the (100) V3B2 surface (No. 127) (slab thickness = 5.7 Å) was studied in r²SCAN, where its density of states within about 0.2 eV of the Fermi level equals 0.822 states/eV per atom.
In experiments on MgO2 (Pa-3), the density is 3.3 g/cm³. In experiments on MgO2 (Pa-3), a = 4.839 Å (nanostructure, powder XRD matched to a JCPDF card). Within HSE, MgO2 (Pa-3) is found to have a lattice constant a of 4.834 Å, a density of 3.312 g/cm³, a mean distance to the nearest neighbour of 1.667 Å and a shortest distance between two atoms of 1.460 Å.
A neutral S-site vacancy (V_S) (site 6 of 9) in TiSn4S9Se (No. 1) (pure-element reservoirs, 30-atom supercell) was studied in MS1 (remark: doubtful: it includes the strain energy of another functional's geometry), where its formation energy equals 1.63 eV.
Within HISS, a neutral As-site vacancy (V_As) in Sc4BiAsSe2 (No. 10) (supercell of 32 atoms) is found to have a density of states within about 0.4 eV of the Fermi level of 0.376 states/eV per atom.